Computed values

Crystal & Space group & System & Method & Calculated band gap [eV] & experiment \\
\hline
ordered Cd0.2Zn0.8S & R3m & [0001]–[11-20] shear strain: +3.6% & LDA & 1.28 & Cd0.2Zn0.8S (alloy, F-43m): band gap 3.25 eV (film, 190 nm, optical absorption) \\
scandium germanide (ScGe) & P2_1/m & - & HSE & 0.00 & - \\
NO2 & Im-3 & at 2 GPa & HSE06+D3 & 4.51 & - \\
ZrIn2Ga & I4/mmm & at 1.5 GPa & r²SCAN & 0.00 & - \\
yttrium selenide (Y2Se3) & R-3m & - & TPSSh & 2.48 & - \\
AsLi2S4Tl & I-42m & - & GGA-PBEsol & 1.22 & - \\
Al3NO6PSc3 & Cm & - & HSE & 2.95 & - \\
Zr-Ru compound Zr3Ru & Immm & - & LDA & 0.00 & - \\
V & Im-3m & +1.5% strain along [111], no Poisson relaxation & HSE & 0.00 & unstrained V (Im-3m): band gap 0 eV (a metal, no gap) \\
calcium tin antimonide (CaSn2Sb) & P4/mmm & biaxially strained by -1.5% in the (001) plane & HSE & 0.00 & - \\
Ba2GeO6Zr & P4/mmm & - & DD-r²SCANH & 4.14 & - \\
ordered Si0.5Sn0.5 & P6_3mc & biaxially strained by -1.5% in the (0001) plane & LDA & 0.36 & - \\
Mo-Zn compound MoZn4 & Im-3m & - & HISS & 0.00 & - \\
Pt-Ag-Cu compound Pt2AgCu & P4mm & - & r²SCAN & 0.00 & - \\
strontium calcium arsenide (SrCa2As2) & P-3m1 & biaxially strained by +1.2% in the (0001) plane & r²SCANh & 2.30 & - \\
Ti5TaIr2 & P-4m2 & - & r²SCAN & 0.00 & - \\
HfSeS & P3m1 & - & evGW0@PBEsol & 1.54 & - \\
strontium titanium tin oxide (Sr2TiSnO6) & I4/m & - & HSE & 4.79 & - \\
CLa2Se & P6_3/mmc & - & HSE & 0.54 & - \\
GaGe2ScSe5 & P3m1 & - & LDA & 0.00 & - \\
yttrium scandium indium nitride (YSc6InN8) & Cmmm & - & SCAN0 & 2.43 & - \\
cubic antiperovskite GeOSr3 & Pm-3m & in the Sr3SnO lattice & HSE & 0.37 & - \\
NbAu3 & P4/mmm & - & WC & 0.00 & - \\
Cd4MgS2Se3 & R3m & -4.5% strain applied along the [0001] axis & HSE & 1.93 & - \\